First-principles data

At the DFT (PBEsol) level, the neutral arsenic self-interstitial in AsSU (space group P4/nmm) (24-atom cell, μ_i = μ_i(pure element)) shows an energy of formation of 3.35 eV.
According to DFT (PBEsol), a (001)-cut slab of NiSiW (thickness ≈ 10 Å, indices referred to the ordered cell) has a work function of 4.62 eV.
According to r²SCAN+SOC, GaLaPd₂ (space group P6₃/mmc) has an electronic density of states near the Fermi level (within about 0.2 eV) of 0.508 states/eV per atom.
According to DFT (PBEsol), RhPdAs (space group P-62m) has an electronic density of states near the Fermi level (within about 0.2 eV) of 0.280 states/eV per atom, a polycrystalline shear modulus in the Voigt-Reuss-Hill approximation of 60.46 GPa, a Hill Young's modulus E_H of 165.1 GPa, an elastic tensor component C11 of 287.1 GPa, an elastic tensor component C12 of 191.9 GPa and an elastic tensor component C13 of 167.1 GPa.
According to r2SCAN meta-GGA, the neutral titanium vacancy (site 2 of 2) in ordered Hf₀.₃₇₅Zr₀.₃₇₅Ti₀.₂₅N (space group Cm) (48 atoms per supercell) has an electronic density of states near the Fermi level (within about 0.4 eV) of 0.314 states/eV per atom.
At the HSE06 hybrid DFT level, an AlLaZn(001) slab (space group C2/m) (film thickness 10.9 Å) shows a theoretical VBM–CBM gap of 0.00 eV.
According to DFT (PBEsol), the neutral germanium vacancy (site 3 of 9) in ordered Sn₀.₄₃₇₅Ge₀.₅₆₂₅ (space group Cm) (supercell size: 48 atoms, chemical potential limit: Sn-rich) (remark: doubtful: a label or description may not fit the structure that was computed) has an energy of formation of 0.28 eV.
According to CAM-B3LYP, the neutral molybdenum vacancy (site 2 of 4) in ordered MoS₀.₅Te₁.₅ (space group Pmm2) (24 atoms per supercell) (remark: doubtful) has a theoretical width of the largest electronic gap close to E_F of 2.017 eV and a theoretical gap between the highest occupied and lowest unoccupied levels of 2.017 eV.
According to LDA (VWN), Ca₂₀Hg₁₁In (space group Cmm2) has an electronic density of states near the Fermi level (within about 0.4 eV) of 0.940 states/eV per atom.
At the HSE06 hybrid DFT level, neutral interstitial cobalt in Ba₂LaO₆Ru (space group R3̄) (30 atoms per supercell) (remark: not the ground state) shows a theoretical width of the largest electronic gap close to E_F of 1.279 eV, a theoretical gap between the highest occupied and lowest unoccupied levels of 0.000 eV, a net spin magnetization integrated over the cell of 8 μ_B and a largest single-site spin moment (m_max) of 1.609 μ_B.
According to HSE06 hybrid DFT, neutral antisite copper on the ruthenium sublattice in Al₆CuRu (space group P2/m) (32 atoms per supercell) has an electronic density of states near the Fermi level (within about 0.4 eV) of 0.306 states/eV per atom.
As measured, Ge0.6Si0.4 (alloy, amorphous) has an optical gap of 1.41 eV (film, hydrogenated alloy). According to rSCAN, neutral interstitial hydrogen in ordered Ge₀.₆Si₀.₄ (space group I4₁/amd) (30 atoms per supercell) has a theoretical width of the largest electronic gap close to E_F of 0.260 eV and a theoretical gap between the highest occupied and lowest unoccupied levels of 0.000 eV.
According to r2SCAN meta-GGA, Au₅Sb₂Sn₂ (space group C2/m) has an electronic density of states near the Fermi level (within about 0.2 eV) of 0.365 states/eV per atom, a polycrystalline shear modulus in the Voigt-Reuss-Hill approximation of 12.24 GPa, a Hill Young's modulus E_H of 34.86 GPa, a Poisson's ratio (Voigt–Reuss–Hill average) of 0.423, an aggregate compressional wave velocity V_P of 2.865 km/s and an aggregate shear-wave velocity V_S of 1.044 km/s.
According to r2SCAN meta-GGA, CuInSe₂SnTe₂ (space group P1) has an enthalpy of formation of -0.39 eV/atom.
At the r2SCAN meta-GGA level, phosphorus at the nitrogen position (site 2 of 2) in beta-NTa₂ (1-in-9 replacement) shows an electronic density of states near the Fermi level (within about 0.4 eV) of 0.372 states/eV per atom.
At the rMS-RPBEl level, the (110) surface of Ti3Ir (space group Fm-3m) (11.0 Å film) shows an electronic density of states near the Fermi level (within about 0.2 eV) of 1.604 states/eV per atom.
At the DFT-LDA level, the (001) surface of ZrNiSi (space group P4/nmm) (19.0 Å film) shows a work function of 3.33 eV.
According to HSE03, a freestanding sheet of Pt₂Se₈SnTi has an electron affinity (EA) of 4.66 eV.
At the HSE06 hybrid DFT level, AsNiZn (space group P4/nmm) shows an electronic density of states near the Fermi level (within about 0.2 eV) of 0.300 states/eV per atom.
At the HSE06 hybrid DFT level, zirconium at the scandium position in Al₃Ga₂PtSc₃ (space group P6̄2m) (1-in-9 replacement) shows an energy of substitution of 0.24 eV.
Experimentally, AgAl (R-3m) has a volume of 17.18 Å³/atom (diffraction). According to r2SCAN meta-GGA, AgAl (space group Pmmn) has an average volume per atom of 16.3 A^3/atom.
According to rMS-RPBEl, the neutral platinum vacancy (10-fold site) in AlHfPt (space group P6̄2c) (36-atom cell, μ_i = μ_i(pure element)) (remark: doubtful: it includes the strain energy of another functional's geometry) has an energy of formation of 4.32 eV.
According to DFT-LDA, neutral antisite radium on the calcium sublattice in CaO₆PtRa₂ (space group Fm3̄m) (40 atoms per supercell) has an electronic density of states near the Fermi level (within about 0.4 eV) of 0.652 states/eV per atom.
At the HSE06 hybrid DFT level, Se substituting for S in Al2SiS (space group I-42d) (6.25% Se) shows a theoretical width of the largest electronic gap close to E_F of 1.744 eV and a theoretical gap between the highest occupied and lowest unoccupied levels of 1.744 eV.
At the MACE-MPA-0 (machine-learned potential) level, the neutral rhodium vacancy in CrIr₂Rh (space group P4/mmm) (32-atom cell, μ_i = μ_i(pure element)) shows an energy of formation of 2.66 eV.
According to HSEsol, Cu₄Pt₃ (space group I4/mmm) has an electronic density of states near the Fermi level (within about 0.2 eV) of 0.339 states/eV per atom.
According to rMS-RPBEl, a neutral Pt vacancy in MgRh2Pt (space group P4/mmm) (32-atom cell, from the pure elements) (remark: doubtful: it includes the strain energy of another functional's geometry) has an energy of formation of 2.74 eV.
At the DFT-LDA level, dittmarite-type H₂KNiO₅P shows a total magnetic moment per atom of 0.20 μ_B/atom.
At the r2SCAN meta-GGA level, Au₆Pd₇Sn₃ (space group P4/mmm) shows an electronic density of states near the Fermi level (within about 0.4 eV) of 0.348 states/eV per atom.
At the SevenNet-l3i5 (machine-learned potential) level, Rb4I3BrF4 (space group Amm2) shows an aggregate shear-wave velocity V_S of 1.120 km/s and a Θ_D (elastic) of 119.9 K.
According to r²SCAN+rVV10, a freestanding sheet of Nb₂NiS₆ (space group C2/m) (1L nanosheet) has an enthalpy of formation of -0.98 eV/atom.
According to DFT (PBEsol), a Cs₂PdSb₂(010) slab (space group Cmcm) (film thickness 7.5 Å) has a surface formation energy of 0.15 J m⁻².